compound  space group  system  experimental value  method  remark  result
Cr6Fe6C  Fd-3m  -  -  PBE  -  lattice constant a 10.40 Å
ordered Sn$_{0.25}$Si$_{0.25}$Ge$_{0.5}$  P3m1, no. 156  -  -  r2SCAN+rVV10  -  calculated band gap 0.0 eV
SrPbCl4  P4/nmm  -  -  PET-MAD-S 1.6+D3(BJ) (machine-learned potential)  -  lowest optical phonon at the zone centre (negative if imaginary) -58.25 cm⁻¹
Cu$_{2}$FeSn  Amm2, no. 38  -  -  PBE  -  density of states at the Fermi level 0.589 states/eV per atom; spin polarisation near the Fermi level -34.53 %; largest spin moment on one atom 2.365 μB
TiPt$_{2}$Pd  P4mm, no. 99  -  -  EAM (force field)  -  bulk modulus 188 GPa
TaNb$_{4}$CrN$_{6}$  P3m1, no. 156  +1.6% uniaxial strain along [11-20]  -  r2SCAN  -  density of states within about 0.4 eV of the Fermi level 0.292 states/eV per atom; energy relative to the unstrained cell 4.237 meV/atom; uniaxial stress, positive in tension 8.233 GPa
Hg3Se2Te  Imm2  -  -  Stillinger-Weber (force field)  -  lowest optical phonon at the zone centre (negative if imaginary) 49.30 cm⁻¹
Fe  Fm$\bar{3}$m, no. 225  +3% biaxial strain in the (110) plane  unstrained Fe (α (bcc), Im-3m): density 7.88 g/cm³ (293 K)  PBEsol  -  density 8.923 g/cm³; mean distance to the nearest neighbour 2.390 Å; shortest distance from Fe to its first shell of neighbours 2.390 Å; longest distance from Fe to its first shell of neighbours 2.480 Å
LiCu$_{2}$  P6/mmm, no. 191  -  -  PBEsol  -  density 6.069 g/cm³; mean distance to the nearest neighbour 2.417 Å; lattice constant a 4.179 Å; lattice constant c 2.425 Å; mean distance from the Li site to its 12 nearest neighbours 2.654 Å
TaVSe$_{5}$  Pm, no. 6  -  -  PBE+D3(BJ)  doubtful: the gap is so narrow that the bands may be inverted  hole mass (harmonic mean over directions) 1.402 m_e
C  Fd-3m  -2% uniaxial strain along [001]  unstrained C (diamond, Fd-3m): highest zone-centre phonon 1332 cm⁻¹ (single crystal, Raman)  MACE-MPA-0 (machine-learned potential)  without LO-TO splitting  highest zone-center phonon frequency 1195 cm-1
PtNiSi$_{2}$  Pmn2$_{1}$, no. 31  -  -  r2SCAN  -  formation energy -0.6 eV/atom
AlAsS$_{2}$Se$_{2}$  P$\bar{4}$, no. 81  -  -  HSE06@PBE  -  calculated smallest direct gap 1.961 eV
SnMgO$_{2}$  P4mm, no. 99  -  -  PBE0+D3(BJ)  -  calculated band gap 2.9 eV
Zr$_{2}$Co$_{2}$PSb  R3m, no. 160  -  -  PBEsol  -  volume 17 Å³/atom
MnGa$_{4}$  Im$\bar{3}$m, no. 229  +3% uniaxial strain along [111]  unstrained MnGa4 (cubic PtHg4 type, Im-3m): a = 5.596 Å (300 K, powder X-ray diffraction)  PBE  -  lattice constant a 5.649 Å; density 6.154 g/cm³; mean distance to the nearest neighbour 2.442 Å; shortest distance from Mn to its first shell of neighbours 2.426 Å; longest distance from Mn to its first shell of neighbours 2.505 Å; mean transverse strain -0.624 %
NbAl  Cmmm, no. 65  -  -  PBEsol  -  volume 17 Å³/atom
Si7Ge  P-43m  -1.2% biaxial strain in the (001) plane  -  PET-MAD-S 1.6 (machine-learned potential)  -  energy relative to the unstrained cell 2.639 meV/atom; mean in-plane stress, positive in tension -1.781 GPa
TaTiWMo  Pmmn, no. 59  +3% uniaxial strain along [100]  -  EAM (force field)  -  energy relative to the unstrained cell 8.814 meV/atom; uniaxial stress, positive in tension 5.468 GPa
InMnO3  P63/mmc  -1.6% biaxial strain in the (0001) plane  -  HSE06  not the ground state  net magnetic moment 0.8 μB/atom
Ni4GeSi3  Pm  at 16 GPa  -  PBE  -  volume 12 Å³/atom
TiVO$_{4}$  I$\bar{4}$m2, no. 119  +0.75% biaxial strain in the (001) plane  -  LDA  -  volume 11 Å³/atom
HfZr$_{2}$SnO$_{8}$  Amm2, no. 38  +6.75% shear strain between [001] and [100]  -  PBEsol  doubtful  hole mass (harmonic mean over directions) 2.442 m_e
Sm$_{2}$Mn$_{3}$Si$_{6}$  Amm2, no. 38  -  -  PBE  -  formation energy -0.4 eV/atom
CdAl2SnSb4  Cm  -  -  PBEsol  -  volume 32 Å³/atom
ordered CdSe$_{0.5}$Te$_{0.5}$  P$\bar{6}$m2, no. 187  -  -  revPBE  -  volume 27 Å³/atom
ordered Zr$_{0.25}$Ti$_{0.75}$O$_{2}$  Cmmm, no. 65  -2.4% biaxial strain in the (010) plane, other dimensions held  -  vdW-DF  -  hole mass (harmonic mean over directions) 2.550 m_e
cubic perovskite PbSnO$_{3}$  -  -  -  PET-MAD-S 1.6 (machine-learned potential)  -  bulk modulus 166 GPa
ErZnPb  F-43m  -3% biaxial strain in the (001) plane  -  SevenNet-l3i5 (machine-learned potential)  not the ground state  volume 24 Å³/atom
TiRuNbN$_{3}$  P3m1, no. 156  -  -  PBE  -  density of states within about 0.2 eV of the Fermi level 0.352 states/eV per atom
Ga$_{4}$Al$_{4}$N$_{7}$As  Pm, no. 6  -0.8% uniaxial strain along [100]  -  PBE  -  longest distance from N to its first shell of neighbours 2.030 Å; mean transverse strain 0.201 %
Mn$_{4}$N  Pm$\bar{3}$m, no. 221  -  ordered moment 3.53 μB (ε, for Mn, 300 K, corner site Mn I (0,0,0), neutron diffraction)  PBEsol  doubtful  density of states within about 0.2 eV of the Fermi level 0.967 states/eV per atom; spin polarisation near the Fermi level 59.81 %; largest spin moment on one atom 3.047 μB